Computed values

formula & space group & case & theory & result & observed \\
\hline
Zr2PTe2 & R-3m & - & r2SCAN+rVV10 & magnetic moment per atom 0.00 μB/atom & - \\
SrMgSn$_2$O$_6$ & R$\bar{3}$ & - & a hybrid's calculation of manganese's light (HSE06 ΔSCF on r2SCAN+U's structure, scaled to measurement) & luminescence energy of divalent manganese 2.06 eV & - \\
Li4Ta3NbO12 & R3 & - & r²SCAN & ρ$_{calc}$ 6.75 g cm⁻³; energy relative to competing phases 1 meV/atom; cohesive energy per atom 6.44 eV atom⁻¹ & - \\
orthorhombic dibarium silicate & - & (0 0 1) surface plane & r²SCAN & VBM depth below vacuum 3.93 eV & - \\
Cs2GaAlSe4 & C2/c & - & r²SCAN & mean atomic volume 32.3 Å³ per atom & - \\
PdHf$_4$Zr$_3$O$_{16}$ & P1 & - & r²SCAN & ρ$_{calc}$ 8.06 g cm⁻³; energy relative to competing phases 38 meV/atom; cohesive energy per atom 7.16 eV atom⁻¹ & - \\
Sr7Zr(BO3)6 & R-3 & - & r²SCAN & bulk modulus B 44 GPa & - \\
TiNiPd & P4/nmm & - & r²SCAN & ΔE$_f$ -0.51 eV atom⁻¹ & - \\
Hf$_5$Au$_2$B$_8$ & P$\bar{3}$m1 & - & GGA-PBEsol & ρ$_{calc}$ 13.16 g cm⁻³; energy relative to competing phases 64 meV/atom; Fermi-level density of states 0.27 per eV per atom & - \\
CaTa2O6 & P-31m & - & HSE & calculated band-gap energy 5.85 eV & CaTa2O6 (phase not stated): band gap 4.0 eV \\
ordered Ge$_{0.75}$Si$_{0.25}$ & P$\bar{4}$m2 & - & r²SCAN & ΔE$_f$ 0.01 eV atom⁻¹ & - \\
Ti$_{25}$N$_{26}$ & R$\bar{3}$m & (0001) surface plane & r²SCAN & molecular H$_2$O adsorption energy (DFT, r2SCAN) -0.13 eV & - \\
Rb2CaMgF6 & P4/mbm & - & r²SCAN & calculated band-gap energy 7.82 eV & - \\
Rb$_3$LaIrO$_6$ & R$\bar{3}$c & - & HSE & calculated smallest direct band-gap energy E$_g$,dir 2.08 eV & - \\
BaLaAuZnSi$_2$ & P3m1 & - & r²SCAN & ρ$_{calc}$ 6.57 g cm⁻³; energy relative to competing phases 15 meV/atom; cohesive energy per atom 4.08 eV atom⁻¹; Fermi-level density of states 0.41 per eV per atom & - \\
HgZn$_2$BeTe$_4$ & P$\bar{4}$2m & - & r²SCAN & ρ$_{calc}$ 6.19 g cm⁻³; energy relative to competing phases 30 meV/atom; cohesive energy per atom 2.46 eV atom⁻¹ & - \\
ordered Ge$_{0.875}$Si$_{0.125}$O$_2$ & Cmmm & - & r2SCAN+rVV10 & magnetic moment per atom 0.00 μB/atom & - \\
Na$_6$BaTi$_8$O$_{20}$ & R$\bar{3}$ & - & r2SCAN+U & bulk modulus B 93 GPa & - \\
CdBe$_4$Te$_5$ & I$\bar{4}$ & (2 1 0) surface plane & r2SCAN+rVV10 & VBM depth below vacuum 5.55 eV & - \\
In$_{32}$Sn$_7$SeS$_{32}$ & R3 & - & HSEsol & mean atomic volume 26.2 Å³ per atom & - \\
TlAuS$_2$ & Pmna & - & r²SCAN & magnetic moment per atom 0.00 μB/atom & - \\
LaScGe & I4/mmm & - & r²SCAN & modulus of rigidity 43 GPa; Young's modulus of elasticity 106 GPa & - \\
Ca$_{11}$CuCo$_8$Ge$_{12}$O$_{48}$ & C2 & - & r2SCAN+U & ΔE$_f$ -2.19 eV atom⁻¹ & - \\
CuZn2AlSe4 & I-42m & neutral Zn vacancy & r²SCAN & M$_{tot}$(with vacancy) − M$_{tot}$(pristine) 1.45 Bohr magnetons & - \\